DFT results

beta-lithium antimonide; PET-OMat-S+D3(BJ) (machine-learned potential); volume: 16 A^3/atom [measured: volume 17.75 Å³/atom (diffraction)]
Tl (space group P63/mmc), at 1 GPa; DFT-PBEsol; density of states within about 0.2 eV of the Fermi energy: 0.399 states/eV per atom; average v$_{F}$: 11.96 10⁵ m/s; G$_{VRH}$: 6.87 GPa; Hill Young's modulus E$_{H}$: 19.56 GPa; C11: 46.45 GPa; C12: 40.35 GPa [measured: Tl (P63/mmc) at ambient pressure: Young's modulus 7.89 GPa, C12 35.4 GPa (single crystal, 300 K, ultrasonic pulse-echo); Tl (hexagonal, P63/mmc) at ambient pressure: shear modulus 2.8 GPa, C11 41.9 GPa (single crystal, 298 K)]
wurtzite ZnTe (space group P63mc), at 6 GPa; bond-order (force field); volume: 25 A^3/atom [measured: ZnTe (P63mc) at ambient pressure: volume 27.59 Å³/atom (diffraction)]
NbTiMo2 (space group Cmmm), on the lattice of NbWMo2; DFT-PBE; density of states within about 0.2 eV of the Fermi energy: 1.124 states/eV per atom; average v$_{F}$: 3.765 10⁵ m/s
Cs$_{2}$HF (space group P4/mmm, No. 123); PET-OMAD-S (machine-learned potential); transverse elastic wave velocity in the polycrystal: 1.460 km s⁻¹; Θ$_{D}$ (elastic): 160.1 K
lithium iodate (space group P6$_{3}$, No. 173); PBEsol+D3; volume: 12 A^3/atom [measured: volume 13.44 Å³/atom (diffraction)]
rock-salt scandium nitride (space group Fm$\bar{3}$m, No. 225), (001) biaxial strain, ε = +2.25%; DFT-PBEsol; volume: 12 A^3/atom [measured: unstrained ScN (Fm-3m): volume 11.39 Å³/atom (diffraction)]
titanium nitride, -2% [111] uniaxial strain; DFT-PBEsol; resistivity ρ at 300 K: 14 micro-ohm cm [measured: unstrained TiN (fcc, Fm-3m): resistivity 21.7 μΩ cm (293 K)]